Computed values

2H-ScCuO2 in P6_3/mmc, shear strain of +2.4% between the [1-100] and [11-20] directions | r²SCAN | calculated energy gap 2.5 eV [experiment: unstrained ScCuO2 (phase not stated): optical gap = 3.3 eV]
TaP in P-6m2 | LDA | calculated energy gap 0.0 eV [experiment: TaP (I41md): band gap = 0 eV (metallic, no gap)]
B2 RuAl in Pm-3m, -0.8% equibiaxial strain in (110) | TASK | calculated energy gap 0.0 eV [experiment: unstrained RuAl (Pm-3m): band gap = 0 eV (metallic, no gap)]
bismuthinite (Bi2S3) in Pnma | HSE06+D3(BJ) | calculated energy gap 2.0 eV [experiment: band gap = 1.3 eV (orthorhombic)]